Crystal	Symmetry	Case	Functional	Result	measured
Y$_{5}$ScFe$_{2}$O$_{2}$	Amm2	-	PBEsol+DMFT	highest long-lived on-site d-electron moment in the paramagnetic (PM) phase 0.520 μ_B; maximum short-time (τ = 0) d-shell moment 1.885 μ_B; effective mass enhancement 1.279	-
Ba$_{2}$LaTaO$_{6}$	C2/m	-	r²SCAN	calculated bandgap 4.1 eV	-
C11b Cr$_{2}$Al	-	-	TM	density of states within about 0.2 eV of the Fermi energy 0.827 states/eV per atom; mean Fermi speed 2.829 10⁵ m/s	-
MgTi$_{3}$Ru$_{4}$	R$\bar{3}$m	ε$_{biax}$ = +1% in the (0001) plane	r²SCAN	lattice parameter a 4.393 angstrom; c 20.91 angstrom; density 8.159 g/cm3; nearest-neighbor distance averaged over all atoms 2.597 angstrom; shortest Ru nearest-neighbour distance 2.533 angstrom; longest Ru bond length in the first coordination shell 3.060 angstrom	-
CH$_{6}$BF$_{4}$N$_{3}$	R3m	under 2 GPa pressure	HSE06+BSE	binding energy E$_{b}$ of the lowest-energy direct exciton 1.902 eV; lowest optically allowed excitonic transition energy 5.547 eV; refractive index at 589 nm including excitonic effects 1.580	-
LiAg3HfTe4	P-43m	-	PBEsol	compression modulus 33 GPa	-
tetragonal strontium tungstate	-	[001]–[100] shear strain: +4.5%	r²SCAN	electron band mass 3.04 m_0	-
X2 phase YSO	-	-	CAM-B3LYP	calculated bandgap 9.7 eV	optical gap 6.69 eV (8 K)
In$_{2}$GaAlP$_{4}$	P3m1	-	GFN1-xTB (tight binding)	stiffness matrix element C44 23.97 GPa; ν$_{VRH}$ 0.313; Vickers hardness H$_{V}$ from an empirical formula 4.526 GPa; isotropic aggregate V$_{P}$ 5.311 km s⁻¹; aggregate shear-wave velocity V$_{S}$ 2.770 km s⁻¹; elastic Debye temperature θ$_{D}$ 320.2 K	-
CaLaNi2Pb2	P-3m1	-	HISS	density of states within about 0.2 eV of the Fermi energy 0.539 states/eV per atom	-
IrNi	I4$_{1}$/amd	-	SevenNet-0 (machine-learned potential)	minimum optical phonon frequency ω$_{min}$ at the Γ point (imaginary modes negative) 157.2 1/cm	-
Sc$_{4}$AsS$_{4}$	C2/m	-	r²SCAN+D3(BJ)-ATM	density of states within about 0.2 eV of the Fermi energy 0.253 states/eV per atom	-